Calculated properties

2H-WS2 in P6_3/mmc (at a (0001) biaxial strain of +3%) was studied in PBE+D3(BJ), where its unit-cell parameter a equals 3.248 Å and its unit cell dimension c equals 12.01 Å. Experimentally, unstrained WS2 (C7, P63/mmc) has a = 3.16, c = 12.3 Å. The (100) facet of GaTiSb in Fdd2 (5.3 Å slab) was studied in PBE, where its E_surf equals 0.67 J m⁻². ZnHg2SeTe2 in I-4m2 was studied in PBE, where its unit-cell parameter a equals 4.500 Å, its unit cell dimension c equals 19.15 Å, its D_calc equals 6.857 g/cm^3, its mean NN distance equals 2.713 Å and its smallest interatomic separation equals 2.694 Å. Within PBE, a neutral Ga-site vacancy in GaAs in P3m1 (36-atom host supercell) (remark: doubtful) is found to have a net μ_spin per cell of 0.233 μ_B and a largest atomic spin magnetic moment of 0.026 μ_B. corundum V2O3 in R-3c was studied in CHGNet 0.3.0 (machine-learned potential) (remark: doubtful: it relaxed to a cell whose proportions differ from the given one's by over 8%), where its volume equals 10.8 A^3/atom. Measurements on V2O3 (R-3c) find a volume of 9.91 Å³/atom (diffraction). AlInO3 in R3c was studied in SevenNet-l3i5 (machine-learned potential) (remark: without LO-TO splitting), where its ω_max(Γ) equals 668 1/cm. A neutral O vacancy in alpha-cristobalite SiO2 in P41212 (24-atom cell, O-rich) was studied in WC (remark: doubtful: it includes the strain energy of another functional's geometry), where its formation enthalpy equals 5.01 eV. The (10-11) facet of Cu2La in P6/mmm (13.2 Å slab) was studied in PBEsol, where its mean NN distance equals 2.628 Å, its extent of the slab's atomic coordinates along the surface normal equals 11.03 Å and its smallest interatomic separation equals 2.416 Å. A sheet of ε-InSe (1-layer-thick film) was studied in PBE+D3(BJ), where its IP equals 5.99 eV. Within PET-OMat-S (machine-learned potential), the (100) facet of TiHfB2 in Pmn2_1 (6.2 Å slab) is found to have an E_surf of 2.82 J m⁻². chalcopyrite BeSiN2 in I-42d was studied in PBEsol, where its unit-cell parameter a equals 4.052 Å and its unit cell dimension c equals 8.130 Å. Within r2SCAN+D3(BJ), a Se substitutional on N (site 1 of 2) in β-Si3N4 in P6_3/m (substituted fraction x = 1/16) (remark: doubtful) is found to have a net μ_spin per cell of 0.000 μ_B and a largest atomic spin magnetic moment of 0.000 μ_B. Within rev-vdW-DF2, alpha-TiCl3 is found to have a unit-cell parameter a of 5.950 Å, a unit cell dimension c of 17.43 Å, a D_calc of 2.874 g/cm^3, a mean NN distance of 2.412 Å and an average interlayer spacing of 5.811 Å. Experimentally, it has a = 6.122, c = 17.5 Å (α, hexagonal axes of rhombohedral cell) and a density of 2.66 g/cm³ (α, 293 K, pycnometry). Within PBE, the (11-20) facet of EuCa in P-6m2 (7.8 Å slab) is found to have a largest atomic spin magnetic moment of 7.108 μ_B. Within r2SCAN+D3(BJ), a sheet of Mo2ZrO8 in P-3m1 (2 layers thick) is found to have an electron effective mass m* of 0.64 m_0. The (11-20) facet of Bi2PdPtY2 in R3m (9.4 Å slab) was studied in PBEsol, where its E_surf equals 1.18 J m⁻². Within HSE06@PBE, the (110) facet of cubic K3Sb in Fm-3m (8.9 Å slab) is found to have a calculated energy band gap of 0.64 eV. Measurements on K3Sb (cubic, Fm-3m) find a band gap of 1.4 eV (p-type photocathode). Within PBEsol, the (100) facet of Ni2LaP2 in I4/mmm (4.0 Å slab) is found to have an E_vac − EF of 3.54 eV. I substituting for Se in β-GaSe in P63/mmc (under +2.4% of biaxial strain in the (0001) plane, 1 in 16) was studied in SevenNet-l3i5+D3(BJ) (machine-learned potential), where its energy of substitution equals 0.19 eV. Within PBEsol, the (010) facet of In3AgNa2S6 in C2/m (5.7 Å slab) is found to have a mean NN distance of 2.555 Å, an extent of the slab's atomic coordinates along the surface normal of 4.045 Å and a smallest interatomic separation of 2.417 Å. Si3Ge2Sn in Cm was studied in rev-vdW-DF2, where its volume equals 24.0 A^3/atom. Within PBE, Mg2H4MoWO10 in P1 is found to have a calculated energy band gap of 4.15 eV. Zn2Hg3CdTe6 in P1 was studied in Stillinger-Weber (force field), where its polycrystalline shear wave velocity equals 1.562 km/s and its Debye temperature (elastic) equals 164.6 K. AlSc3Y2N6 in C2/m was studied in PBE, where its unit-cell parameter a equals 5.673 Å, its unit-cell edge length b equals 9.706 Å, its unit cell dimension c equals 5.647 Å, its D_calc equals 4.830 g/cm^3, its mean NN distance equals 2.220 Å and its β angle of the conventional unit cell equals 110.4 deg.